compound, space group, system, method, remark, result, experimental value
Sb3Te2, R-3m, "neutral Sb vacancy (6-fold site), 65-atom host supercell", r²SCAN, -, "near-Fermi-level density of states (DOS, window half-width ≈ 0.4 eV) 0.553 states/eV per atom", -
Ta2Nb5, R-3m, "(10-11) facet, 7.9-Å-thick slab", HSE12s, -, computed band gap Eg 0.0 eV, -
Fe2CoNi, R3m, "(11-20) surface, 3.7 Å film", PBEsol+DMFT, -, largest long-lived d-shell local moment in the paramagnetic state 2.699 μ_B; max. d-shell μ_inst 2.869 μ_B, -
CoPt3, R-3m, -, MEAM (force field), -, atomic volume 14 Å³/atom, CoPt3 (Pm-3m): volume 14.06 Å³/atom (diffraction)
Sr2Zr3O8, C2/m, "H substituting for O (site 1 of 3), 1 in 16", vdW-DF2, doubtful: it includes the strain energy of another functional's geometry, energy of substitution 6.1 eV, -
MoIr3, P63/mmc, "Si substituting for Ir, 1 in 18", PBEsol, -, energy of substitution 0.4 eV, -
Hf6RuIn2, P-62m, "Zn at the In position, substituted fraction x = 1/6", HSE06, -, energy of substitution 0.5 eV, -
Co3Cu2Al2, R3m, "Ir at the Co position (site 1 of 3), 16.7% Ir substitution", r²SCAN, -, "near-Fermi-level density of states (DOS, window half-width ≈ 0.4 eV) 0.612 states/eV per atom; spin polarisation near the Fermi level -45.28 %; total magnetization of the cell 9.162 μ_B; maximum local spin moment 2.078 μ_B", -
Fe2Co5Si, Pbam, "(100) surface, 12.0 Å film", r²SCAN, -, E_vac − EF 4.2 eV, -
TaRh2, Cmcm, "(0 0 1) facet, 7.8-Å-thick slab", r²SCAN, -, E_vac − EF 4.6 eV, -
Ca3Pd2In3Ge, P-62m, -, PBEsol, without LO-TO splitting, ω_max(Γ) 196 cm⁻¹, -
MgLa2VO6, R-3, "neutral O vacancy, 30-atom host supercell", HSE06, doubtful, computed maximum bandgap in the neighbourhood of the Fermi energy 1.352 eV, -
YRu2Zn2C, P4/mmm, -, HSE12s, -, "near-Fermi-level density of states (DOS, window half-width ≈ 0.4 eV) 0.347 states/eV per atom; shear modulus (VRH average) 94.31 GPa; VRH Young's modulus 238.8 GPa; C11 385.9 GPa; C12 102.6 GPa; C13 88.23 GPa", -
MgZnSi2P4, I-4, "Sn at the P position, substituted fraction x = 1/16", HSE06, -, computed maximum bandgap in the neighbourhood of the Fermi energy 0.610 eV; computed energy gap between occupied and unoccupied states 0.610 eV; total magnetization of the cell 1 μ_B; maximum local spin moment 0.205 μ_B, -
SiSn, Pnnm, "(1 1 0) facet, 9.8-Å-thick slab passivated with hydrogen", PBEsol+SOC, doubtful: it includes the strain energy of another functional's geometry, excess energy per unit surface area vs. the bulk and free H2 molecules 0.478 J/m2, -
LiCl2, P-1, "(1 0 0) facet, 17.5-Å-thick slab", HISS, doubtful: it includes the strain energy of another functional's geometry, γ_surf 0.1 J/m2, -
Ba2Ag4BiAs3, P-4m2, "neutral antisite Bi on the As sublattice (5-fold site), 30-atom host supercell, chemical potentials taken from the elemental phases", HSE06, doubtful: it includes the strain energy of another functional's geometry, formation energy E_f 0.5 eV, -
Cu2SiS3, Cmc21, "In at the Si position, substituted fraction x = 1/6", HSE06, doubtful: it includes the strain energy of another functional's geometry, energy of substitution 1.2 eV, -
CuHg2BSe4, I-4, "Zn substituting for Cu, 1 in 5", HSE06, -, energy of substitution 0.1 eV, -
MgZrTiO5, Cmc21, "Nb at the Ti position, substituted fraction x = 1/6", PBEsol, -, maximum local spin moment 0.156 μ_B, -
RbHS, R3m, "(11-20) surface, 15.5 Å film", r²SCAN+D3(BJ), -, E_vac − E_CBM 1.3 eV, -
La2CuSn6, Amm2, -, HSE06, -, computed band gap Eg 0.0 eV, -
Cs2SnBrI3, Immm, "(100) surface, 11.5 Å film", HSE06, -, computed Eg (direct) 1.849 eV, -
TaNbWRu, F-43m, "(110) surface, 6.7 Å film", WC, -, E_vac − EF 4.4 eV, -